Computed values

crystal & space group & system & method & cell volume per atom [Å³ per atom] & lab value \\
\hline
NbRh & P4/mmm, No. 123 & - & PBEsol & 15.4 & volume = 15.38 Å³/atom (diffraction) \\
Co2NiSn & P4/mmm & - & SevenNet-l3i5 (machine-learned potential) & 13.1 & - \\
Cs$_2$HfK$_2$Se$_4$ & C222, No. 21 & - & PBEsol & 47.7 & - \\
Ti7Bi & I4/mmm & - & PET-MAD-S 1.6 (machine-learned potential) & 18.2 & - \\
C$_3$H$_9$ClSn & P2$_1$/m, No. 11 & P = 2 GPa & r²SCAN+D3(BJ) & 10.0 & - \\
AgNi$_2$Sn & Ama2, No. 40 & P = 4 GPa & PET-OMAD-S (machine-learned potential) & 13.9 & - \\
Ag$_3$AsCa$_3$P$_2$ & P$\bar{6}$, No. 174 & - & LDA & 19.1 & - \\
AgF$_3$Li$_2$ & P$\bar{3}$m1, No. 164 & - & HSE06 & 10.2 & - \\
Ti4Mn3Pd & P4/mmm & +0.8% uniaxial strain along [110] & SevenNet-l3i5 (machine-learned potential) & 14.0 & - \\
Rb4HClBr2 & P2/m & - & r2SCAN & 37.1 & - \\
monoclinic Ga2S3 & Cc & +3.6% biaxial strain in the (001) plane & HSE06 & 23.4 & unstrained Ga2S3 (Cc): volume = 21.34 Å³/atom (294 K, diffraction) \\
AgCuInY & F$\bar{4}$3m, No. 216 & - & WC & 19.0 & - \\
HfPt$_8$ & I4/mmm, No. 139 & - & PET-OMat-S (machine-learned potential) & 15.9 & - \\
La$_3$Te$_4$ & I$\bar{4}$3d, No. 220 & under uniaxial strain of -2% in the [110] direction & r2SCAN & 32.5 & unstrained La3Te4 (I-43d): volume = 31.79 Å³/atom (diffraction) \\
RhSi$_2$Zn & P4/nmm, No. 129 & under uniaxial strain of +1.5% in the [010] direction & PBEsol & 14.4 & - \\
Ge$_2$Pd$_5$Sr & Immm, No. 71 & P = 9 GPa & PBEsol & 16.4 & - \\
Br$_6$Na$_2$U & Fm$\bar{3}$m, No. 225 & - & PET-OMat-S (machine-learned potential) & 36.4 & Br6Na2U (P-3m1): volume = 33.07 Å³/atom (diffraction) \\
Co$_5$Fe$_3$ & Cmmm, No. 65 & - & MACE-MPA-0 (machine-learned potential) & 11.5 & - \\
FeCo3N & Pm-3m & - & PET-OMat-S (machine-learned potential) & 10.4 & - \\
Fe$_2$MnSi$_3$ & Cmmm, No. 65 & - & BEEF-vdW & 13.4 & - \\
YScS & P4/nmm & - & PET-MAD-S 1.6 (machine-learned potential) & 20.8 & - \\
N$_2$OTi$_2$ & C2/m, No. 12 & - & CHGNet 0.3.0 (machine-learned potential) & 10.0 & - \\
Ge$_2$MnOS$_6$Sr$_2$ & P$\bar{4}$2$_1$m, No. 113 & NM calculation & r²SCAN+rVV10 & 22.2 & Ge2MnOS6Sr2 (P-421m): volume = 23.42 Å³/atom (293 K, diffraction) \\
Cu$_5$Pd$_2$Pt & Cmmm, No. 65 & - & PBEsol & 12.8 & - \\